Formula	Space group	Case	Theory	Remark	Result	measured
ordered Hf₀.₂₅Zr₀.₇₅N	P4/mmm	+2.4% biaxial strain in (001), no Poisson relaxation	RPBE	-	density of states at the Fermi level 0.327 states/eV per atom	-
TiGeSi₂N₄O₂	P1	uniaxial strain ε = -2.4% along [010]	PBEsol	-	lattice constant a 5.099 Å; lattice constant b 5.297 Å; lattice constant c 5.462 Å; density 3.343 g/cm³; mean distance to the nearest neighbour 1.713 Å; shortest distance from O to its first shell of neighbours 1.635 Å	-
AlNbO₄ (aluminium niobate)	P4̄m2	-	PBEsol	doubtful	mean electron mass 0.70 m_e	-
Mg₂CdZnO₄	P3m1	+2% biaxial strain in (112̄0), no Poisson relaxation	HSE06@PBE	-	theoretical smallest direct gap 2.333 eV	-
PI3	R-3	-	PET-OMat-S+D3(BJ) (machine-learned potential)	-	energy of formation -0.39 eV/atom	PI3 (P63): formation enthalpy -46 kJ/mol, or -0.119 eV/atom (298 K, relative to white phosphorus)
Sr₂ZrFeO₆	Fm3̄m	-	SevenNet-l3i5 (machine-learned potential)	-	volume 13.3 Å³/atom	-
rock-salt tin monotelluride	-	(001) in-plane biaxial strain of -3%	PBEsol	-	volume 29.2 Å³/atom	unstrained SnTe (Fm-3m): volume 31.45 Å³/atom (diffraction)
MgZn5S6	Pmm2	-	PBEsol	-	lowest optical phonon at the zone centre (negative if imaginary) 47.68 cm⁻¹; mean electronic relative permittivity 5.695; long-wavelength refractive index (mean over directions) 2.386	-